Q: What does hybrid DFT (HSE06) give for potassium trifluoroberyllate (Pnma)?
A: The calculated band gap is 9.34 eV.

Task: estimate the DFT (r2SCAN) result for BiTaO3Te (P2_1/m).
Answer: net moment 0.00 μB per atom

Task: estimate the hybrid DFT (HSE06) result for ZnMn2O3 (P-3m1).
Answer: net moment 0.00 μB per atom

Q: What does DFT (PBE) give for Ta3ReRu2 (P-3m1)?
A: The energy of formation is -0.33 eV per atom.

Q: What does GW (G0W0 from r2SCAN) give for lithium metaborate (Pna2_1)?
A: The calculated band gap is 11.60 eV.
In experiments on LiBO2 (P21/c), the optical gap is 7.56 eV (vacuum-UV transmission cutoff).

Q: What does DFT (r2SCAN) give for rhombohedral perovskite potassium niobium oxide?
A: The volume is 13.0 Å³ per atom.
Experimentally, KNbO3 (P4mm) has a volume of 12.98 Å³/atom (diffraction).

Task: estimate the DFT (r2SCAN) result for LuVO3 (R-3).
Answer: largest atomic moment 1.55 μB, magnetisation 0.40 T and lead of parallel spins over the best other order 1 meV per magnetic atom
As measured, LuVO3 (distorted perovskite, Pnma) has an ordered moment of 1.18 μB (for V, 4.2 K, neutron diffraction).

Q: What does DFT (r2SCAN) give for ZnMn2Te4 (Fd-3m)?
A: The largest atomic moment is 4.13 μB, the magnetisation is 0.49 T, the size of the spin polarisation at Fermi level is 99 % and the lead of parallel spins over the best other order is 68 meV per magnetic atom.

Q: What does DFT (PBE) give for Co5Pt13Sn2 (P4/mmm)?
A: The volume is 15.1 Å³ per atom.

Q: What does r2SCAN+rVV10 give for KNaPo2 (P6_3/mmc)?
A: The shear modulus is 4.1 GPa and the Young's modulus is 11.3 GPa.

Task: estimate the DFT (PBEsol) result for Rb2ZnCrF6 (P4/mmm).
Answer: density 4.71 g/cm³ and states at Fermi level 0.12 per eV per atom

Task: estimate the DFT (r2SCAN) result for VMn4CoAl2 (R3m).
Answer: calculated band gap 0.00 eV